[r2SCAN] orthorhombic dimolybdenum nitride (Cmcm, #63): E_hull (compound itself excluded from the hull) = 15 meV/atom, DOS at EF = 0.58 per eV per atom
[r2SCAN] TaGaSi (Fdd2), (100) surface: surface energy per unit area = 2.1 J/m2
[r2SCANh] monoclinic strontium aluminate (P2_1, #4): calculated lowest direct bandgap = 5.89 eV, mass per unit volume = 3.59 g/cm3, E_hull (compound itself excluded from the hull) = -7 meV/atom; vs experimental value: optical gap 6.5 eV (onset of fundamental absorption in VUV spectra)
[r2SCAN] Ba7Ru8O32 (P1): modulus of rigidity (G) = 15 GPa, elastic modulus = 39 GPa